YGeTaO6 (space group P42nm) by PBEsol => bulk elastic modulus 203 GPa
Cu$_{3}$Al$_{2}$GaSe$_{6}$ (space group C2, monoclinic) by PET-OMat-S+D3(BJ) (machine-learned potential) => bulk elastic modulus 38 GPa
BaMg$_{2}$LaFe (space group Imma, orthorhombic), C2/m configuration by SCAN+rVV10 (remark: doubtful: it includes the strain energy of another functional's geometry) => configurational energy (P4/mmm ordering taken as zero) 46.63 meV/atom
RhCu$_{7}$ (space group Fm$\bar{3}$m, cubic) by PBEsol => density of electronic states g(E) within roughly 0.2 eV on either side of the Fermi level 0.462 states/eV per atom
Mg$_{2}$Ni$_{2}$Si$_{3}$ (space group C2/m, monoclinic), pressurized to 8 GPa by WC => density of electronic states g(E) within roughly 0.2 eV on either side of the Fermi level 0.282 states/eV per atom
In9SnBi2 (space group P4/mmm), +0.5% biaxial strain in the (001) plane by r2SCAN => lattice constant a 4.611 angstrom, cell length c 15.79 angstrom, crystallographic density D$_{x}$ 7.769 g/cm^3, mean nearest-neighbour distance 3.261 angstrom, minimum first-shell coordination distance d$_{min}$ of Sn 3.260 angstrom, distance from tin to the furthest atom in its first coordination sphere 3.421 angstrom
Ag$_{2}$ZnSiSeTe$_{3}$ (space group Cm, monoclinic) by r2SCAN (remark: doubtful) => directionally averaged hole effective mass (harmonic mean) 0.537 m_e
RbCaSbBr$_{6}$ (space group P312, trigonal) by r2SCAN => bulk elastic modulus 12 GPa
Mg$_{3}$Zn$_{3}$Se$_{4}$Te$_{2}$ (space group P3m1, trigonal) by r2SCAN+D3(BJ) => calculated energy gap 1.50 eV
GaAlBAs$_{3}$ (space group Cm, monoclinic) by r2SCAN => E$_{form}$ -0.27 eV/atom
LiBiOSe (space group P4/nmm, tetragonal) by r2SCAN+rVV10 (remark: doubtful: it includes the strain energy of another functional's geometry) => E$_{form}$ -1.24 eV/atom
HfZrTi$_{2}$V$_{2}$Ru$_{2}$ (space group P$\bar{4}$m2, tetragonal), same cell size and shape as HfZrTi$_{2}$Mn$_{2}$Ru$_{2}$ by SevenNet-l3i5 (machine-learned potential) => bulk elastic modulus 193 GPa
Mo$_{2}$RhNi$_{8}$ (space group C2/m, monoclinic) by HSE06 => density of electronic states g(E) within roughly 0.4 eV on either side of the Fermi level 0.608 states/eV per atom
CsRbSnF6 (space group P312) by PBEsol0 => calculated energy gap 8.45 eV
Ni$_{3}$Co (space group P6$_{3}$/mmc, hexagonal), +2.4% (0001) biaxial strain by EAM (force field) => cell volume per atom 11.4 A^3/atom
Sn3S2Se4 (space group P3m1) by LDA => average electron effective mass 0.33 m_e
Mg$_{3}$SnSSe$_{3}$ (space group Cm, monoclinic) by MACE-MPA-0 (machine-learned potential) => G$_{VRH}$ 29.62 GPa, isotropic Young's modulus in the Voigt–Reuss–Hill (VRH) scheme 75.36 GPa, ν (Hill average) 0.272, v$_{L}$ (polycrystal) 4.682 km s⁻¹, transverse elastic wave velocity in the polycrystal 2.619 km s⁻¹, Debye temperature derived from elastic moduli 309.1 K
Zr$_{3}$Pt$_{4}$P$_{4}$ (space group I$\bar{4}$2m, tetragonal) by HSE06 (remark: doubtful: it includes the strain energy of another functional's geometry) => E$_{form}$ -0.98 eV/atom
In$_{2}$CdTe$_{2}$ (space group P2$_{1}$/m, monoclinic) by r2SCAN => density of electronic states g(E) within roughly 0.2 eV on either side of the Fermi level 0.328 states/eV per atom
MnFe$_{2}$PtNi$_{2}$ (space group P4mm, tetragonal) by MACE-MPA-0 (machine-learned potential) => cell volume per atom 12.7 A^3/atom
W$_{2}$B$_{3}$ (space group Cmcm, orthorhombic) by PBEsol => Debye temperature derived from elastic moduli 534.5 K
CsCl-type CdLa (space group Pm$\bar{3}$m, cubic) by PET-MAD-S 1.6 (machine-learned potential) => cell volume per atom 30.1 A^3/atom [measured: volume 29.66 Å³/atom (diffraction)]
Ir$_{4}$Cd$_{3}$Si (space group I4/mmm, tetragonal) by HSE06 => calculated energy gap 0.00 eV
Pt$_{2}$CoAl$_{4}$ (space group P4/mmm, tetragonal) by PBEsol+DMFT => maximum long-time d-shell magnetic moment in the paramagnetic phase 0.698 μB, largest instantaneous d-shell magnetic moment 1.444 μB, quasiparticle mass enhancement 1.936
Ru (space group Fm-3m), -0.5% biaxial strain in the (111) plane by r2SCAN => cell volume per atom 13.5 A^3/atom [measured: unstrained Ru (P63/mmc): volume 13.57 Å³/atom (diffraction)]
Ca$_{2}$MgO$_{3}$ (space group Immm, orthorhombic) by LDA => calculated minimum direct band gap 4.149 eV
Cd$_{3}$MnS$_{3}$Se (space group Amm2, orthorhombic), +2% (001) biaxial strain by PBEsol => cell volume per atom 24.8 A^3/atom
Sc$_{2}$In$_{3}$AlN$_{6}$ (space group P3m1, trigonal), +3.6% (0001) biaxial strain by r2SCAN => cell volume per atom 12.2 A^3/atom
MgIn2P2 (space group P63/mmc) by r2SCAN+rVV10 => density of electronic states g(E) within roughly 0.2 eV on either side of the Fermi level 0.036 states/eV per atom
Li$_{2}$ThBi$_{2}$ (space group P$\bar{3}$m1, trigonal) by PBEsol => E$_{form}$ -0.57 eV/atom
TiSi$_{2}$C$_{3}$ (space group Cmc2$_{1}$, orthorhombic) by PET-OMat-S (machine-learned potential) => lowest zone-center optical phonon frequency (negative if imaginary) 116.7 cm-1
NiAs-type magnesium sulfide by r2SCAN-L => cell volume per atom 17.3 A^3/atom [measured: MgS (Fm-3m): volume 17.61 Å³/atom (diffraction)]